Simulation summary

When a 2D sheet of Ga2Te2ClI (+3% biaxial strain in its plane) is calculated with rSCAN, the calculated energy band gap is 1.95 eV.
When ilmenite-type MgGeO3 is calculated with r2SCANh, the calculated energy band gap is 5.27 eV. As measured, MgGeO3 (Pbca) has an optical gap of 5.68 eV (polycrystal, 295 K, diffuse reflectance).
When a 2D sheet of BaSiCS is calculated with LDA (remark: doubtful: the gap is so narrow that the bands may be crossed or inverted), the calculated energy band gap is 0.07 eV.
We ran revPBE on CuAl2 [P-3m1, #164] (on the lattice of NiAl2) and found that its calculated energy band gap is 0.00 eV. When unstrained CuAl2 (CuAl2 type, I4/mcm) is measured, the band gap is 0 eV (a metal, no gap).
We ran GGA-PBEsol on CeZrNi4 [F-43m, #216] (-3% biaxial strain in the (001) plane, other dimensions held) and found that its calculated energy band gap is 0.00 eV.
We ran GGA-PBE on FePtPdNi [Pmmm, #47] (-2.4% biaxial strain in the (001) plane) and found that its calculated energy band gap is 0.00 eV.
When PbSi3C2Ge2 [P3m1, #156] is calculated with WC, the calculated energy band gap is 0.00 eV.
When LiLaTiO4 [P4/nmm] (-2.25% biaxial strain in the (001) plane, other dimensions held) is calculated with HSE06, the calculated energy band gap is 4.04 eV.
We ran HSE06@PBE on a 2D sheet of SnSSe and found that its calculated energy band gap is 1.66 eV.
When BAlAsSb [P3m1, #156] is calculated with HSE06, the calculated energy band gap is 0.00 eV.
When Zn2NF [P-4m2, #115] (at 5 GPa) is calculated with GGA-PBE, the calculated energy band gap is 0.00 eV. In the lab, Zn2NF (phase not stated) at ambient pressure shows a band gap of 2.8 eV.
We ran HSE06@PBE on GeSiO4 [P21, #4] and found that its calculated energy band gap is 6.20 eV.
When AgNO2 [Imm2, #44] (+2.4% uniaxial strain along [100]) is calculated with rev-vdW-DF2, the calculated energy band gap is 1.24 eV.
We ran HSEsol on MgZn2O3 [P-3m1, #164] (at 3 GPa) and found that its calculated energy band gap is 3.50 eV. Experimentally, MgZn2O3 (alloy, P63mc) has a band gap of 3.99 eV (film, optical transmission).
When cubic BAs (+1.12% shear strain between [001] and [110]) is calculated with PBE0@PBE, the calculated energy band gap is 2.39 eV. Measurements on unstrained BAs (zincblende, F-43m) find a band gap of 1.83 eV (single crystal, UV-Vis transmission).
When Mn2P2S3Se3 [Cm, #8] (-1.5% biaxial strain in the (001) plane, other dimensions held) is calculated with PBE0 (remark: doubtful: the step to a band edge, which was taken from another method's bands, may not hold here), the calculated energy band gap is 2.93 eV.
We ran rSCAN on CaCu5-type LaCu5 [P6/mmm, #191] and found that its calculated energy band gap is 0.00 eV. When it is measured, the band gap is 0 eV (Haucke compound, a metal, no gap).
We ran HSE06 on BaTiO3 [Pm-3m, #221] (on the lattice of SrTiO3) and found that its calculated energy band gap is 3.18 eV. When unstrained BaTiO3 (Pm-3m) is measured, the band gap is 3.41 eV (thermal gap from high-temperature equilibrium conductivity (above 600 C), conductivity minimum vs PO2).
When ZrGe2SiO8 [Cmmm, #65] (+1.6% biaxial strain in the (001) plane, other dimensions held) is calculated with HSE06@PBE, the calculated energy band gap is 3.80 eV.
We ran MS2 on CoNi3Sn4 [R3, #146] and found that its calculated energy band gap is 0.00 eV.
We ran GGA-PBE on MgZnGe2O6 [R3, #146] and found that its calculated energy band gap is 3.29 eV.
When cotunnite HfO2 [Pnma, #62] (+1% biaxial strain in the (010) plane) is calculated with HSE06@PBE, the calculated energy band gap is 5.00 eV. Measurements on HfO2 (phase not stated) find a band gap of 6.0 eV (gate dielectric).
When Cd3PBi [Cmme, #67] (at 2 GPa) is calculated with r²SCAN, the calculated energy band gap is 0.00 eV.
We ran HSE06@PBE on SbI3 [P63] and found that its calculated energy band gap is 2.24 eV. Experiment gives SbI3 (R-3) a band gap of 2.1 eV (single crystal, 295 K, optical absorption).